DFT (PBE) run on Sn6O (P-31c) finished: softest optical mode frequency at q = 0 (negative if unstable) = -108.5 cm^-1
DFT-LDA run on MgZn2O3 (C2/m), ε_[100] = +0.8%, uniaxial finished: hole conductivity effective mass (directional harmonic mean) = 1.197 m_e, E_strained − E_unstrained = 0.443 meV/atom, uniaxial stress (+ tensile, − compressive) = 1.868 GPa
DFT (PBE) run on Pt6ZnAl (P4/mmm) finished: V/N = 15.1 Å3/atom
MACE-MPA-0 (machine-learned potential) run on WMoCo6 (P-6m2) finished: bulk modulus = 260 GPa
PET-OMat-S (machine-learned potential) run on Nb3WC2 (Cm), +1% uniaxial strain along [001], other dimensions held finished: E_strained − E_unstrained = 1.734 meV/atom, uniaxial stress (+ tensile, − compressive) = 3.965 GPa
DFT (PBE) run on ScGaO3 (R3c), -2% equibiaxial strain in (0001) (remark: doubtful) finished: E_strained − E_unstrained = 10.88 meV/atom
DFT (PBEsol) run on KLiMnS2 (I-4m2) (remark: not the ground state) finished: density = 2.638 g cm⁻³, avg. NN distance rNN = 2.605 angstrom, cell length a = 3.998 angstrom, lattice constant c = 13.00 angstrom, avg. NN distance at the Li site (4 neighbors) = 2.402 angstrom
revTPSS run on SnGe (F-43m) finished: N(EF) = 0.026 states/eV per atom, energy relative to the C2/m phase = 6.87 meV/atom
DFT (PBEsol) run on InGa2AlSe6 (R3) finished: E_f = -0.51 eV/atom
DFT (PBEsol) run on InSbOF5 (C2/m), [001]–[010] shear strain: +2.25% finished: E_strained − E_unstrained = 0.272 meV/atom, shearing stress = 0.253 GPa
DFT (PBE) run on Sb2Te3, sheet, -2% biaxial strain in its plane finished: ionization potential (IP) = 4.81 eV
rev-vdW-DF2 run on WMoSTe3 (P3m1) finished: E_f = -0.33 eV/atom
DFT (PBEsol) run on Sb2SeTe2, sheet, +0.75% uniaxial strain along a shortest lattice vector finished: conduction-band effective mass = 0.10 m_e
PBEsol+D3 run on Sn3N4 (I-43d) finished: E_f = 0.06 eV/atom
HSE06 hybrid DFT run on AgCrP2Se6, two-dimensional crystal finished: max. atomic spin moment ms = 3.126 Bohr magnetons
PET-OMat-S (machine-learned potential) run on NaMoO3 (R-3c), +0.5% equibiaxial strain in (0001) finished: V/N = 11.8 Å3/atom
DFT-LDA run on CaZrO2Se (P4/mmm) finished: E_f = -2.72 eV/atom
DFT (PBE) run on zinc-blende GaAs (F-43m) finished: cell length a = 5.746 angstrom, density = 5.065 g cm⁻³, avg. NN distance rNN = 2.488 angstrom, minimum nearest-neighbour distance for Ga = 2.488 angstrom [lab value: a = 5.65 Å (300 K), density 5.3 g/cm³ (cubic, single crystal)]
r2SCAN meta-GGA run on CSi9 (Cm), ε_[001] = -3.6%, uniaxial finished: d_max from Si to its first coordination shell = 2.366 angstrom, average Poisson strain = 0.693 %
LDA (VWN) run on Pb3Se2Te (P-3m1), +1.5% equibiaxial strain in (0001) finished: calculated bandgap = 0.22 eV
SevenNet-0 (machine-learned potential) run on Ni2CuSn (R3m), +2% biaxial strain in the (0001) plane finished: V/N = 13.6 Å3/atom [lab value: unstrained Ni2CuSn (Fm-3m): volume 13.05 Å³/atom (diffraction)]
MACE-MPA-0 (machine-learned potential) run on NiZn (R-3m), started as C2/m finished: E_f = -0.14 eV/atom
DFT (PBE) run on Ba2ZrTiSe6 (P-3m1) finished: N(E) within ~0.2 eV of EF = 0.300 states/eV per atom
DFT (PBEsol) run on CsRbSn2Cl6 (P4/mmm) finished: conduction-band effective mass = 0.13 m_e